First-principles data

## CdHg₂SeTe₂ (space group P3m1)
r2SCAN results
formation energy: -0.32 eV per atom

## Au₃TaS₄ (space group P-43m)
PBEsol results
volume: 25.2 Å³ per atom

## scheelite-type LuVO₄, under biaxial strain of -1% in the (110) plane
r2SCAN results
volume: 11.2 Å³ per atom
lab value: unstrained LuVO4 (I41/amd): volume = 12.80 Å³/atom (298 K, diffraction)

## KN₃ (space group R-3m)
PBEsol results
elastic constant C13: 16.78 GPa
elastic constant C33: 52.16 GPa
elastic constant C44: 2.37 GPa
Poisson's ratio (Hill average): 0.390
longitudinal speed of sound in a polycrystal: 3.805 km/s
transverse speed of sound in a polycrystal: 1.615 km/s